In the lab, NiHf2 (I4/mcm) shows a volume of 17.95 Å³/atom (diffraction).
Q: What does r²SCAN give for NiHf2 [Fm-3m]?
A: The V/N is 19.7 Å^3/atom.